Simulation summary

formula & space group & case & functional & remark & result & experimental value \\
\hline
Ga2TeSe & Cm & +4.5% shear strain between [100] and [010] & PBE+D3(BJ) & - & density of electronic states g(E) within roughly 0.2 eV on either side of the Fermi level 0.018 states/eV per atom; E$_{strain}$ 4.267 meV/atom; σ$_{shear}$ 1.142 GPa & - \\
TiMoN & P2$_{1}$/c, No. 14 & - & PET-OMAD-S (machine-learned potential) & - & volume per atom 11.9 Å^3/atom & - \\
TiMo$_{3}$S$_{8}$ & P$\bar{6}$m2, No. 187 & - & PBE+D3(BJ) & - & volume per atom 17.5 Å^3/atom & - \\
Re$_{2}$WMoTe$_{8}$ & Pm, No. 6 & at 1.5 GPa & optB88-vdW & - & density of electronic states g(E) within roughly 0.4 eV on either side of the Fermi level 0.409 states/eV per atom & - \\
Ge3Ga2Te6 & R3m & +1% biaxial strain in the (0001) plane & rev-vdW-DF2 & - & ε$_{zz}$ (z normal to the (0001) plane) -1.138 % & - \\
Nb2MoSi6 & C222 & -0.75% biaxial strain in the (001) plane & GGA-PBEsol & - & density of electronic states g(E) within roughly 0.2 eV on either side of the Fermi level 0.356 states/eV per atom; E$_{strain}$ 2.257 meV/atom; average in-plane stress (σ$_{xx}$ + σ$_{yy}$)/2 (tensile > 0) -3.171 GPa & - \\
PbO & Cmc21 & on the lattice of SnO & DFT-LDA & - & harmonic mean of the directional hole effective masses 1.264 mₑ & - \\
GeTiO$_{4}$ & P$\bar{6}$m2, No. 187 & - & GGA-PBEsol & - & ΔE$_{f}$ -2.28 eV per atom & - \\
hexagonal-diamond germanium & P6$_{3}$/mmc, No. 194 & -0.5% uniaxial strain along [11-20] & GGA-PBEsol & without LO-TO splitting & highest phonon wavenumber at q = 0 (without LO–TO splitting) 291 1/cm & unstrained Ge (4-layer polytype, P63/mmc): highest zone-centre phonon = 299 cm⁻¹ (powder, Raman) \\
rock-salt BaSe & Fm-3m & - & SevenNet-0 (machine-learned potential) & - & K$_{0}$ 40 GPa & bulk modulus = 36 GPa (NaCl type, mean cation polyhedral modulus, equals crystal's by symmetry) \\
Hf3ZrS5Se3 & Cm & +1% biaxial strain in the (100) plane, other dimensions held & PBE+D3(BJ) & - & conduction-band effective mass 0.54 mₑ & - \\
ordered In$_{0.5}$Ga$_{0.5}$S & - & freestanding sheet, -1% biaxial strain in its plane & RPBE & doubtful & E$_{vac}$ − E$_{CBM}$ 4.51 eV & - \\
Sn3ReS6Se2 & P3m1 & - & GGA-PBE & doubtful: it includes the strain energy of another functional's geometry & ΔE$_{f}$ -0.06 eV per atom & - \\
TiCo & Pm$\bar{3}$m, No. 221 & - & GGA-PBE & - & density of electronic states g(E) within roughly 0.2 eV on either side of the Fermi level 0.944 states/eV per atom; Fermi velocity averaged over the Fermi surface 3.377 10⁵ m/s; maximum atom-resolved spin moment 0.844 μB & - \\
Re$_{3}$B & Cmcm, No. 63 & -2.25% biaxial strain in the (001) plane, other dimensions held & CHGNet 0.3.0 (machine-learned potential) & - & E$_{strain}$ 30.91 meV/atom; average in-plane stress (σ$_{xx}$ + σ$_{yy}$)/2 (tensile > 0) -18.65 GPa & - \\
Sr$_{3}$Ni$_{3}$SbAs$_{2}$ & I4$_{1}$md, No. 109 & - & GGA-PBE & - & magnetization M 0.00 μ_B/atom & - \\